Calculations on tetragonal lead tetrafluoride (PbF4) [I4/mmm, #139] with r2SCAN+rVV10 yield a volume per atom of 14.1 Å³/atom. In experiments on it, the volume is 14.48 Å³/atom (diffraction). With r2SCAN, we obtain for LiMn4Zn4Ge4 [Imm2] a volume per atom of 15.4 Å³/atom.